DFT results

SnSi3CGe3 (Amm2) | mBEEF | volume per atom: 18 Å³/atom
AgCu5 (R32) | DFT (r2SCAN) | volume per atom: 12 Å³/atom
Cd3ZnTeS3 (Pmm2) | DFT-PBEsol | volume per atom: 25 Å³/atom
NaGeAs (P63mc) | DFT-PBEsol | volume per atom: 23 Å³/atom
Cd$_2$HgSeTeS (C2, monoclinic) | SevenNet-0+D3(BJ) (machine-learned potential) | volume per atom: 29 Å³/atom
ordered In$_{0.25}$Al$_{0.75}$P (Pmm2, orthorhombic) | hybrid DFT (HSE06) | volume per atom: 22 Å³/atom
SnB2TiS6 (R-3), -0.5% biaxial strain in the (0001) plane | DFT-PBEsol | volume per atom: 19 Å³/atom
BAsO$_4$ (F$\bar{4}$3m, cubic) | MACE-MPA-0 (machine-learned potential) | volume per atom: 16 Å³/atom; vs measured: BAsO4 (P3121): volume = 10.25 Å³/atom (diffraction)
TiPdAu$_2$ (Pmmn, orthorhombic) | DFT (r2SCAN) | volume per atom: 16 Å³/atom
CH$_4$ (I$\bar{4}$3m, cubic), under an applied pressure of 0.5 GPa | r2SCAN+D3(BJ) (remark: doubtful: two programs disagree under rVV10) | volume per atom: 8 Å³/atom
Sn$_3$Si$_2$Ge (Imm2, orthorhombic), (001) biaxial strain, ε = -1.5% | hybrid DFT (HSE06) | volume per atom: 27 Å³/atom
CaSe3 (Cmcm) | hybrid DFT (HSE06) | volume per atom: 27 Å³/atom